Crystal & Symmetry & Case & measured & Method & Result \\
\hline
hexagonal intermetallic Zr₂TiMo₃ & P6₃/mmc, no. 194 & - & - & GGA-PBE & mass density 7.80 g/cc; decomposition energy ΔEd (compound minus competing phases) -31 meV atom⁻¹; atomization energy per atom 6.23 eV per atom; DOS at the Fermi level 0.81 per eV per atom \\
tetragonal molybdenum ferrite & P4₁22, no. 91 & - & Fe2MoO4 (inverse spinel, Fd-3m): saturation moment per atom 0.0257 μB (0 K) & r2SCAN+U & maximum local magnetic moment 3.96 μ_B; μ_0M_s 0.29 T; magnetic energy difference ΔE = E_other − EFM (lowest-energy other order) -107 meV per magnetic atom \\
orthorhombic Li₂FeAlO₄ (lithium iron aluminum oxide) & Pmn2₁, no. 31 & - & - & r²SCAN & calculated lowest direct bandgap 2.72 eV \\
tetragonal Tl₂Sn₃Te₁₀ (thallium tin telluride) & I422, no. 97 & - & - & HSE06 & calculated lowest direct bandgap 0.56 eV \\
tetragonal Ag₂MnSnSe₄ (silver manganese tin selenide) & I4̄, no. 82 & - & - & r²SCAN & calculated energy band gap 0.67 eV \\
triclinic Mg₂Co₂O₈H₇ & P1, no. 1 & - & - & r²SCAN & maximum local magnetic moment 2.52 μ_B; μ_0M_s 0.00 T; magnetic energy difference ΔE = E_other − EFM (lowest-energy other order) -3 meV per magnetic atom \\
hexagonal Mn₃Bi₂Sb (manganese bismuth antimonide) & P6₃/mmc, no. 194 & - & - & r²SCAN & volume 23.6 Å³/atom \\
tetragonal K₄CrS₄ (potassium chromium sulfide) & P4̄2₁c, no. 114 & - & - & GGA-PBE & mass density 2.06 g/cc; decomposition energy ΔEd (compound minus competing phases) -25 meV atom⁻¹; atomization energy per atom 3.22 eV per atom \\
monoclinic Li₇AlO₁₀P₂ & P2₁, no. 4 & - & - & r²SCAN & mass density 2.51 g/cc; atomization energy per atom 5.07 eV per atom \\
Na2Li2PbO4 & Cmcm & - & - & r²SCAN & weight fraction released as O₂ in the first step 4.8 % \\
tetragonal silver tungsten sulfide & I4̄2m, no. 121 & - & - & r2SCAN+rVV10 & magnetic moment 0.00 μB/atom \\
orthorhombic sodium borohydride & Cmc2₁, no. 36 & - & NaBH4 (Fm-3m): formation enthalpy -191.84 kJ/mol, or -0.33138 eV/atom (single crystal, 298.15 K, solution calorimetry) & GGA-PBE & E_f -0.32 eV per atom \\
triclinic MnTaO₄ (manganese tantalum oxide) & P1̄, no. 2 & - & - & r2SCAN+U & maximum local magnetic moment 3.33 μ_B; μ_0M_s 0.00 T; magnetic energy difference ΔE = E_other − EFM (lowest-energy other order) -15 meV per magnetic atom \\
RhPSe & P213 & - & - & a learned potential, quasi-harmonic to first order, on a structure that the potential relaxed and DFT didn't & thermal expansion coefficient along the c axis at 300 K from a machine-learned potential 6.1 ×10⁻⁶ K⁻¹ \\
rhombohedral CsCd₄As₃ (cesium cadmium arsenide) & R3̄m, no. 166 & - & CsCd4As3 (P4/mmm): volume 27.29 Å³/atom (200 K, diffraction) & r2SCAN+rVV10 & volume 27.7 Å³/atom \\
monoclinic GaAgSi₂P₄ & Pm, no. 6 & - & - & HSEsol & volume 19.2 Å³/atom \\
Pr3Tm3AuBi2 & P-62m & - & - & r²SCAN & mass density 9.51 g/cc; DOS at the Fermi level 0.762 per eV per atom \\
monoclinic La₂LuAlO₆ (lanthanum lutetium aluminum oxide) & C2/m, no. 12 & - & - & DD-r2SCANH with spin-orbit coupling & lowest direct band-to-band transition energy minus band gap in DD-r2SCANH 0.18 eV \\
orthorhombic intermetallic EuIrSn₂ & Cmcm, no. 63 & - & - & LDA & volume 21.7 Å³/atom \\
triclinic Pb₂S₆O₁₀ & P1, no. 1 & - & - & GGA-PBE & volume 19.3 Å³/atom \\
rhombohedral H₃O₅LiS & R3, no. 146 & - & - & r2SCAN+rVV10 & volume 10.3 Å³/atom \\
orthorhombic NH₄H₂PS₂ & Cmme, no. 67 & - & - & r2SCAN+D4 & volume 12.3 Å³/atom \\
tetragonal intermetallic BaZn₂Sn₂ & P4/nmm, no. 129 & - & density 6.63 g/cm³ (CaBe2Ge2 type, measured density) & GGA-PBE & mass density 6.38 g/cc; decomposition energy ΔEd (compound minus competing phases) -32 meV atom⁻¹; atomization energy per atom 2.51 eV per atom; DOS at the Fermi level 0.29 per eV per atom \\
tetragonal intermetallic KAu₄In₂ & I4/mcm, no. 140 & spin-unpolarized & - & r²SCAN & E_f -0.34 eV per atom \\